formula; space group; system; functional; remark; result; experiment
NaCu2InTiSe4; No. 111; -; AK13; -; direction-averaged hole mass m_h (harmonic mean) 0.985 m0; -
Kr; No. 194; at 4 GPa; MS-B86bl; -; electron effective mass m* 0.40 m0; Kr (solid, Fm-3m) at ambient pressure: electron mass 0.5 m_e (from Wannier series of methyl iodide impurity, impurity absorption spectra)
W2MoGe6; No. 21; -; PET-OMAD-S (machine-learned potential); -; K_0 182 GPa; -
Sc5InN6; P4/mmm; -1% biaxial strain in the (001) plane; HSEsol; -; calculated minimum vertical band gap 1.067 eV; -
HfPdNiAl; No. 216; -; GGA-PBEsol; -; K_0 172 GPa; -
C7H4BrNS; No. 4; -; rVV10; -; electron effective mass m* 2.24 m0; -
Pu2O2S; P-3m1; +0.8% uniaxial strain along [0001]; MACE-MPA-0 (machine-learned potential); -; average volume per atom 17.4 Å³/atom; unstrained Pu2O2S (P-3m1): volume 18.13 Å³/atom (diffraction)
MnPd4Ni; P-1; -; GGA-PBEsol; -; magnetic moment per atom 0.15 μB/atom; -
Y3PdZn2; No. 123; -; r2SCAN meta-GGA; -; average volume per atom 22.2 Å³/atom; -
Li8Zn; I4/mmm; -; SCAN; doubtful: the k-mesh, or the interpolation on it, may be too coarse; D(E) averaged from about 0.2 eV below to about 0.2 eV above E_F 0.391 states/eV per atom; -
ZrCo5; No. 191; -; DFT-LDA; -; magnetic moment per atom 0.98 μB/atom; -
trigonal Se; P3121; +3% uniaxial strain along [11-20]; r2SCAN+D3(BJ); -; electron effective mass m* 0.23 m0; -
NaBrF2; No. 166; -2.4% biaxial strain in the (0001) plane; rSCAN; -; "strain energy 3.723 meV per atom; average in-plane stress (σ_xx + σ_yy)/2 (tensile > 0) -1.190 GPa"; -
KInSe2; I-42d; -; PET-MAD-S 1.6+D3(BJ) (machine-learned potential); -; formation enthalpy -1.09 eV atom⁻¹; -
Sr3TiFe2O9; No. 123; -; WC; doubtful: it includes the strain energy of another functional's geometry; formation enthalpy -2.45 eV atom⁻¹; -
β-Pt2Si; -; +1.5% shear strain between [1-100] and [11-20]; r2SCAN meta-GGA; -; "mean nearest-neighbour distance 2.408 Å; shortest Pt–neighbor distance in the first coordination shell 2.360 Å; longest Pt–X distance (X = first-shell neighbor) 2.865 Å"; -